Calculated properties

1. C2MgN2S2 (P2_1/c, no. 14): r²SCAN electron band mass 1.18 m_0
2. CaFeO3 (Pm-3m, no. 221), on the lattice of BaFeO3: PBEsol mean density of states in a window of roughly ±0.2 eV centred on EF 0.235 states/eV per atom, electron spin polarization in an energy window around EF -26.11 %, maximum site-projected spin moment 2.930 μB [lab value: CaFeO3 (Pnma): ordered moment 3.5 μB (for Fe, the larger of two Fe moments, in a spiral model, at 15 K, by neutron diffraction, on a powder)]
3. TaNbV4 (F-43m, no. 216): r²SCAN mean density of states in a window of roughly ±0.2 eV centred on EF 1.580 states/eV per atom
4. Hf2ZrCrN2 (Amm2, no. 38): HISS mean density of states in a window of roughly ±0.4 eV centred on EF 0.367 states/eV per atom, electron spin polarization in an energy window around EF 11.47 %, maximum site-projected spin moment 3.023 μB
5. SrCaPb2O6 (Pmc21), on the lattice of SrCaTi2O6: PBEsol static εr 22
6. Ba3Ti2Te6 (I4/mmm, no. 139): PBEsol+SOC mean density of states in a window of roughly ±0.4 eV centred on EF 0.744 states/eV per atom, maximum site-projected spin moment 0.592 μB, largest absolute orbital contribution to an atom's magnetic moment 0.027 μB
7. CaGa2O4 (Fd-3m, no. 227): PET-MAD-S 1.6 (machine-learned potential) directionally averaged lattice thermal conductivity κL at 300 K 6.498 W/m-K, direction-averaged lattice contribution to the thermal conductivity at 300 K with every element isotopically pure 6.523 W/m-K
8. IrRhZnSn (F-43m, no. 216): PBEsol E_form -0.3 eV atom⁻¹
9. SrLaPSe (R3m, no. 160), +0.8% biaxial strain in the (0001) plane: revM06 calculated Eg (direct) 3.313 eV
10. Pd3Cu2AuIn6 (R-3, no. 148): HSE06 E_form -0.3 eV atom⁻¹
11. B2Al4AsSb5 (P3m1), +6.75% shear strain between [0001] and [1-100]: PET-OMAD-S (machine-learned potential) (remark: without LO-TO splitting) highest phonon wavenumber at q = 0 (without LO–TO splitting) 542 cm-1
12. Hf3Zr3C (P1): r2SCAN+SOC mean density of states in a window of roughly ±0.4 eV centred on EF 0.799 states/eV per atom, ΔH_mix relative to Hf6C (P-31m) and Zr6C (P-31m) 1.739 meV atom⁻¹
13. Cd4SnTe5 (Immm, no. 71), on the lattice of Pb4SnTe5: PBEsol (remark: without LO-TO splitting) highest phonon wavenumber at q = 0 (without LO–TO splitting) 98 cm-1
14. AgCuIn2Se2S2 (P1, no. 1): rev-vdW-DF2 (remark: doubtful: it includes the strain energy of another functional's geometry) ΔH_mix relative to AgCuIn2Se4 (I-4) and AgCuIn2S4 (I-4) 1.448 meV atom⁻¹
15. NbWMo4 (Cmmm, no. 65): HSE06 (remark: without LO-TO splitting) highest phonon wavenumber at q = 0 (without LO–TO splitting) 292 cm-1
16. Lu2Si2O7 (C2/m): SCAN+rVV10 atomic volume 12 Å^3/atom [lab value: volume 12.51 Å³/atom (293 K, diffraction)]
17. Mg2C (Fm-3m), +3% biaxial strain in the (001) plane: SevenNet-0+D3(BJ) (machine-learned potential) atomic volume 13 Å^3/atom
18. ZnSbS3 (C2/m, no. 12): LDA lowest zone-centre optic mode frequency (negative when imaginary) 39.27 cm-1
19. Rb2YScSe4 (P2/m, no. 10), +2.4% uniaxial strain along [001]: AM05 atomic volume 29 Å^3/atom
20. monoclinic Sc2O3, +0.75% uniaxial strain along [001]: PET-OMAD-S (machine-learned potential) strain energy per atom 0.574 meV atom⁻¹, applied uniaxial stress (σ > 0 for tension) 2.228 GPa
21. Ca2AgO6I (R3, no. 146), +4.5% uniaxial strain along [1-100], other dimensions held: GW (G0W0 from HSE06) calculated Eg (direct) 4.044 eV
22. CsCuC2 (P4/mmm): PBEsol isotropic shear modulus μ (Hill approximation) 13.15 GPa, Young's modulus E in the Hill approximation 34.38 GPa, elastic stiffness constant C11 24.96 GPa, elastic stiffness constant C12 14.79 GPa, elastic stiffness constant C13 0.18 GPa
23. HfRhPdCu (Pmmm): vdW-DF3-opt1 E_form -0.7 eV atom⁻¹
24. AuCoS2 (R-3m, no. 166): PBEsol a 3.316 Å, lattice parameter c 20.51 Å, mass per unit volume 8.165 g/cc, mean nearest-neighbour distance 2.237 Å